DFT results

At the revTPSS level, a substitutional Ag impurity at the Cu site (Ag_Cu) (site 1 of 5) in Cu9 Ni1 [#187] (x_Ag = 11.1%) shows a DOS within ~0.4 eV of EF of 0.464 states/eV per atom, a total spin magnetic moment of the cell of 0.000 μ_B and a largest local spin magnetic moment μ_spin of 0.000 μ_B.
At the PBEsol+D3(BJ) level, the (100) beta-InGaO3 surface (19.4 Å thick layer) (remark: doubtful: it includes the strain energy of another functional's geometry) shows a surface energy per unit area of 0.87 J m-2.
At the PBE+rVV10L level, Nb1 Ni1 Si1 [#216] shows a DOS within ~0.2 eV of EF of 0.896 states/eV per atom and a Fermi velocity averaged over the Fermi surface of 3.234 10⁵ m/s.
According to GGA-PBEsol, a substitutional B impurity at the C site (B_C) in BaCO3 (barium carbonate) [#12] (x_B = 25%) has a computed energy separation between the highest filled and lowest empty states of 0.000 eV.
At the GGA-PBEsol level, Ga2 Zr3 [#127] shows a ΔHf of -0.59 eV atom⁻¹.
As measured, AgCl (Fm-3m) has an electron affinity of 3 eV. At the HSE06@PBE level, the (001) rock-salt silver(I) chloride surface [#225] (16.8 Å thick layer) shows a CBM depth below vacuum of 4.23 eV.
In experiments on CaCoSi2O6 (C2/c), the volume is 11.09 Å³/atom (diffraction). According to GGA-PBEsol, clinopyroxene CaCoSi2O6 has a V/N of 10.9 A^3/atom.
According to PBE+D3, a substitutional Cd impurity at the Ga site (Cd_Ga) in InGaZnO4 (IGZO) [#160] (1/4 substitution) (remark: doubtful: it includes the strain energy of another functional's geometry) has a substitution energy E_sub of 3.61 eV.